1. barium sulfide (P6_3/mmc, #194), +0.8% uniaxial strain along [1-100]: GW (G0W0@PBEsol) calculated energy gap 3.67 eV [measured: unstrained BaS (NaCl structure, Fm-3m): band gap = 3.81 eV (2 K, indirect, X-Gamma)]
2. InAl2Sb3 (P3m1, #156), at 1.5 GPa: GW (G0W0@LDA) calculated energy gap 1.12 eV
3. In3AlP4 (Pmm2, #25): HSE06 calculated energy gap 1.63 eV [measured: In3AlP4 (alloy, P63mc): band gap = 2.05 eV (nanostructure, 300 K, cathodoluminescence)]
4. ThAu2 (P6/mmm): LDA calculated energy gap 0.00 eV
5. ZrSnSSe3 (P3m1), +2.4% biaxial strain in the (0001) plane, other dimensions held: PBEsol calculated energy gap 0.53 eV
6. HfZrTi2Si4 (Pm, #6), +2.25% biaxial strain in the (010) plane: vdW-DF2 calculated energy gap 0.00 eV
7. CIPSe (P-31c, #163): PBE+D3(BJ) calculated energy gap 0.17 eV
8. AlZnInO4 (R3m, #160), on the lattice of ScZnInO4: LDA calculated energy gap 1.41 eV
9. manganotapiolite (manganese tantalate), on the lattice of MgTa2O6: PBE calculated energy gap 0.95 eV
10. Sn2ZrTiO6 (Amm2, #38): GW (G0W0@PBE) calculated energy gap 2.28 eV
11. In2BiBr (Imm2, #44), +1.5% biaxial strain in the (001) plane: PBE calculated energy gap 0.00 eV
12. CdSnS2 (P4/nmm), at 2 GPa: rVV10 calculated energy gap 0.00 eV
13. Sr2TiSnO6 (I4/m, #87): LDA calculated energy gap 3.20 eV
14. Ba2ZrSnO6 (P4/mmm): PBE calculated energy gap 2.13 eV [measured: BaZr0.5Sn0.5O3 (alloy, Pm-3m): band gap = 4.2 eV (UV-vis diffuse reflectance at room temperature)]
15. Cs2Tl2Br3Cl3 (Fmm2, #42): PBEsol calculated energy gap 0.36 eV
16. Al2PAs (Cc, #9): HSE06@PBE calculated energy gap 2.13 eV